DFT results

## tetragonal ordered BeTe₀.₆Se₀.₄(118) slab in I-4m2, tetragonal
r2SCAN+rVV10 results
specific surface energy: 0.7 J/m^2

## K2PdS2 in Immm
r²SCAN results
ρ: 3.42 g/cm³
energy relative to the most stable decomposition products: -71 meV atom⁻¹
cohesive energy per atom: 3.42 eV atom⁻¹

## monoclinic Sr₂GeO₄ in P2₁/c, monoclinic
HSE06 results
computed direct band gap: 5.48 eV
ρ: 4.94 g/cm³
energy relative to the most stable decomposition products: -43 meV atom⁻¹

## monoclinic GaAl₂N₃ in Cm, monoclinic
HSE06 results
N_v*K* (electrons, HSE06): 1
minimum eigenvalue of the electron effective mass tensor at the HSE06 level: 0.28 mₑ
m_e* (HSE06, heaviest direction): 0.29 mₑ
min[E_CB2(k) − E_CB1(k)] for k near the CBM (HSE06): 1.66 eV
assured electron complexity factor (HSE06): 1
assured HSE06 electron DOS effective mass: 0.28 mₑ

## Cu4P3Se4 in P-1
r²SCAN results
ρ: 4.98 g/cm³
energy relative to the most stable decomposition products: 7 meV atom⁻¹
cohesive energy per atom: 3.45 eV atom⁻¹

## fluorite-type HgF₂
r2SCAN+rVV10 results
heat of formation: -1.7 eV atom⁻¹
observed: formation enthalpy = -422.58 kJ/mol (298 K)

## monoclinic Na₇Al₂Sb₅ in P2₁/m, monoclinic
r2SCAN+rVV10 results
minimum anti-site pair energy: 1.58 eV

## monoclinic YZrO₃ in C2, monoclinic
r²SCAN results
heat of formation: -3.6 eV atom⁻¹

## rhombohedral Bi₂MnSe₄ in R-3m, rhombohedral
r2SCAN+rVV10 results
remark: the magnetic order is undecided
magnetic moment per atom: 0.7 Bohr magnetons per atom

## cubic Sr₂CrTaO₆(211) slab in Fm-3m, cubic
r2SCAN+U results
specific surface energy: 1.8 J/m^2

## rhombohedral Ti₂Cr₂C₃ in R-3m, rhombohedral
PBEsol results
shear modulus μ: 122 GPa
E-modulus: 310 GPa

## orthorhombic InS in Pnnm, orthorhombic, Pd(In) defect
the study of a defect (r2SCAN, along one configuration coordinate) results
FWHM of the defect emission band at room temperature: 0.32 eV
total Huang-Rhys (HR) factor of the defect centre: 13.1

## triclinic ordered Ag₂ZnSn₀.₁₂₅Si₀.₈₇₅O₄ in P1, triclinic
r²SCAN results
magnetic moment per atom: 0.0 Bohr magnetons per atom

## orthorhombic BiInO₄ in Cmmm, orthorhombic
a search for hops corrected in HSE06 (with a learned potential, which alone relaxed some or all structures) results
remark: here with no correction for the supercell's size
O vacancy migration barrier along the lowest-energy path (HSE06): 0.88 eV

## Zr2AlN in P63/mmc
PBEsol results
mean atomic volume: 16 Å3/atom

## CaHgO2 in R-3m
r²SCAN results
heat of formation: -1.9 eV atom⁻¹

## orthorhombic NaCuTiS₃(110) slab in Pnma, orthorhombic
r²SCAN results
specific surface energy: 0.5 J/m^2

## orthorhombic Cd₄OS₃ in Pmn2₁, orthorhombic
r2SCAN+rVV10, averaged at 300 K results
average hole effective mass: 1.15 mₑ

## tetragonal LaCu₂Ge₂ in I4/mmm, tetragonal
r²SCAN results
mean atomic volume: 18 Å3/atom

## Cu2O in Pn-3m, (111) surface
r²SCAN results
VBM depth below vacuum: 5.0 eV
observed: ionisation energy = 5.78 eV ((111) face, 90 K, 6 eV laser photoemission)

## monoclinic Bi₂(SeO₃)₂(SeO₄) in C2/c, monoclinic, (31-1) face
r2SCAN+rVV10 results
remark: perhaps lowered by a distortion
specific surface energy: 0.4 J/m^2

## cubic Ag₇AsS₆ in P2₁3, cubic
r²SCAN results
computed band gap E_g: 0.8 eV

## orthorhombic GaSbO₄ in Cmmm, orthorhombic
r²SCAN results
heat of formation: -1.8 eV atom⁻¹

## rhombohedral PdHfF₆ in R-3, rhombohedral
HSE06 results
computed direct band gap: 4.43 eV
computed band gap with SOC: 4.33 eV

## orthorhombic Cu₂GaTe₃ in Imm2, orthorhombic
r2SCAN+rVV10 results
mean atomic volume: 26 Å3/atom

## cubic ordered Sr₀.₅Ca₀.₅Al₂(210) slab in F-43m, cubic
r²SCAN results
specific surface energy: 1.0 J/m^2

## HfVIr in Imma, (013) surface
r²SCAN results
specific surface energy: 2.7 J/m^2

## tetragonal CaCu₂Si₂(112) slab in I4/mmm, tetragonal
r²SCAN results
specific surface energy: 1.2 J/m^2

## tetragonal ordered CdSn₀.₅Si₀.₅As₂ in I-4, tetragonal, Hg(Sn) defect
r2SCAN+rVV10, against HSE06's band edges results
acceptor energy level E_A measured from the top of the valence band: 0.06 eV
deepest defect level measured from the nearest band edge: 0.35 eV
defect-related photoluminescence (PL) peak energy: 0.47 eV
classical barrier for nonradiative carrier capture: 0.56 eV

## cubic VMnCoGa in P-43m, cubic
r²SCAN results
magnetic moment per atom: 0.0 Bohr magnetons per atom
observed: VMnCoGa (alloy, Fm-3m): saturation moment per atom = 0.0925 μB (5 K, magnetization)

## monoclinic CsFeF₃ in C2/c, monoclinic
r2SCAN+U results
computed direct band gap: 3.38 eV

## rhombohedral ordered Ba₀.₂Sr₀.₈O(10-110) slab in R-3m, rhombohedral
HSE06, as a correction to r2SCAN+rVV10 results
ionisation energy calculated with HSE06: 4.49 eV
HSE06 electron affinity of the most stable surface: 0.29 eV